Experimentally, ZnSe (F-43m) has a = 5.671 Å (300 K) and a density of 5.3 g/cm³ (cubic). With r2SCAN meta-GGA, we obtain for ZnSe a lattice constant a of 5.666 Å, a density of 5.271 g/cm³, a mean distance to the nearest neighbour of 2.453 Å and a mean distance from Se to its 4 nearest neighbours of 2.453 Å.

Calculations on Ge6SiC [#156] with r2SCAN meta-GGA yield a lattice constant a of 3.813 Å, a lattice constant c of 12.54 Å, a density of 5.003 g/cm³, a mean distance to the nearest neighbour of 2.264 Å, a shortest distance from Si to its first shell of neighbours of 2.355 Å and a longest distance from Si to its first shell of neighbours of 2.386 Å.

Calculations on RhFeBaP2 [#119] (ε_[001] = +1%, uniaxial) with r2SCAN meta-GGA yield a lattice constant a of 3.867 Å, a lattice constant c of 12.72 Å, a density of 6.252 g/cm³, a mean distance to the nearest neighbour of 2.491 Å, a shortest distance from Ba to its first shell of neighbours of 3.384 Å and a longest distance from Ba to its first shell of neighbours of 4.365 Å.

Calculations on Ag2BeGeS4 [#82] with r2SCAN meta-GGA yield a lattice constant a of 5.667 Å, a lattice constant c of 9.842 Å, a density of 4.472 g/cm³ and a mean distance to the nearest neighbour of 2.241 Å.

Calculations on Co5NbTi4 [#123] (at 4.5 GPa) with r2SCAN meta-GGA yield a lattice constant a of 2.979 Å, a lattice constant c of 14.93 Å, a density of 7.254 g/cm³, a mean distance to the nearest neighbour of 2.565 Å, a shortest distance from Co to its first shell of neighbours of 2.539 Å and a longest distance from Co to its first shell of neighbours of 2.979 Å.

Calculations on AlGa3N2P2 [#8] (ε_[010] = +1.5%, uniaxial) with r2SCAN meta-GGA yield a lattice constant a of 12.81 Å, a lattice constant b of 3.556 Å, a lattice constant c of 6.049 Å, a density of 4.412 g/cm³, a mean distance to the nearest neighbour of 2.062 Å and a shortest distance from Ga to its first shell of neighbours of 1.970 Å.

Calculations on AlGa3Sr2 [#187] with r2SCAN meta-GGA yield a lattice constant a of 4.344 Å, a lattice constant c of 9.635 Å, a density of 4.339 g/cm³ and a mean distance to the nearest neighbour of 2.826 Å.

Calculations on AlB2PAs2 [#44] with r2SCAN meta-GGA yield a lattice constant a of 3.520 Å, a lattice constant b of 10.56 Å, a lattice constant c of 5.096 Å, a density of 4.024 g/cm³, a mean distance to the nearest neighbour of 2.075 Å and a shortest distance from P to its first shell of neighbours of 1.981 Å.

Calculations on Si5C3 [#38] (at 12 GPa) with DFT (PBEsol) yield a lattice constant a of 2.716 Å, a lattice constant b of 6.387 Å, a lattice constant c of 10.42 Å, a density of 3.243 g/cm³, a mean distance to the nearest neighbour of 1.798 Å and a shortest distance from Si to its first shell of neighbours of 1.826 Å.

In the lab, ZnN6 (P21/c) shows a = 3.459, b = 16.261 Å (experimental cell quoted from ICSD 430428, on the paper's own axes). With r²SCAN+D3(BJ), we obtain for ZnN6 [P21/c] (+1.5% uniaxial strain along [010]) a lattice constant a of 3.435 Å, a lattice constant b of 16.34 Å, a lattice constant c of 7.257 Å, a density of 2.618 g/cm³, a mean distance to the nearest neighbour of 1.278 Å and a shortest distance from Zn to its first shell of neighbours of 1.974 Å.

With r2SCAN meta-GGA, we obtain for AlInN2 [#31] a lattice constant a of 3.295 Å, a lattice constant b of 5.858 Å, a lattice constant c of 5.281 Å, a density of 5.533 g/cm³ and a mean distance to the nearest neighbour of 1.946 Å.

In experiments on Se (phase not stated) at ambient pressure, the density is 4.79 g/cm³ (one of several solid forms). Calculations on Se [#12] (at 1 GPa) with r²SCAN+D3(BJ) yield a lattice constant a of 11.16 Å, a lattice constant b of 7.811 Å, a lattice constant c of 5.504 Å, a density of 4.813 g/cm³, a mean distance to the nearest neighbour of 2.157 Å and a shortest distance from Se to its first shell of neighbours of 2.155 Å.

With r2SCAN meta-GGA, we obtain for Hg4CdTe5 [#160] a lattice constant a of 4.650 Å, a lattice constant c of 56.83 Å, a density of 7.269 g/cm³ and a mean distance to the nearest neighbour of 2.844 Å.

With r2SCAN meta-GGA, we obtain for Al3InAs4 [#139] a lattice constant a of 5.393 Å, a lattice constant c of 10.75 Å, a density of 5.261 g/cm³ and a mean distance to the nearest neighbour of 2.635 Å.

Calculations on VTa5 [#123] (ε_[110] = -1.5%, uniaxial) with r2SCAN meta-GGA yield a lattice constant a of 3.238 Å, a lattice constant c of 9.861 Å, a density of 15.35 g/cm³, a mean distance to the nearest neighbour of 2.779 Å, a shortest distance from Ta to its first shell of neighbours of 2.731 Å and a longest distance from Ta to its first shell of neighbours of 3.406 Å.

Calculations on Au3Nb4 [#191] with r2SCAN meta-GGA yield a lattice constant a of 5.314 Å, a lattice constant c of 5.106 Å, a density of 12.80 g/cm³, a mean distance to the nearest neighbour of 2.663 Å and a mean distance from Nb to its nearest neighbour of 2.668 Å.